antiperovskite Co3InN | hybrid DFT (HSE06) | mean atomic volume 11.1 Å^3/atom
BaAgGa [P4/nmm] | DFT (PBEsol) | mean atomic volume 27.4 Å^3/atom
ordered In0.5Al2.5N2Sb [R3] | TM | mean atomic volume 17.6 Å^3/atom
Ba2Bi2Ca [P-3m1] | PBEsol+D3(BJ) | mean atomic volume 39.2 Å^3/atom
rhombohedral FeLaO3, uniaxial [0001] strain of -3% | DFT (PBEsol) (remark: doubtful) | mean atomic volume 11.0 Å^3/atom [experiment: unstrained FeLaO3 (Pnma): volume = 12.10 Å³/atom (50 K, diffraction)]
Y3NiGa3Si2 [P-62m] | optB88-vdW | mean atomic volume 18.9 Å^3/atom
Ir2Rh2Cu [Cm] | hybrid DFT (HSE06) | mean atomic volume 13.4 Å^3/atom
AgSc2Au [Fm-3m] | hybrid DFT (HSE06) | mean atomic volume 19.7 Å^3/atom